tungsten disulfide (WS₂) (P6₃/mmc), [112̄0] axis strained by +2.4%, remaining dimensions unchanged
functional: PBE
calculated lowest direct bandgap: 1.680 eV
experiment: unstrained WS2 (P63/mmc): smallest direct gap 2.0 eV (300 K, A exciton transition energy, exciton binding not added)

orthorhombic magnesium silicon nitride, uniaxial strain ε = +1.2% along [010]
functional: HSE03
calculated lowest direct bandgap: 5.667 eV
experiment: MgSiN2 (Pna21): smallest direct gap 6.35 eV (film, optical transmittance)